First-principles data

| Crystal | System | Theory | Calculated minimum vertical band gap [eV] | expt. |
|---|---|---|---|---|
| α-O5V2 | +1.5% uniaxial deformation along [010] | PBE0 | 4.479 | unstrained O5V2 (Pmmn): smallest direct gap 2.3 eV (powder, diffuse reflectance) |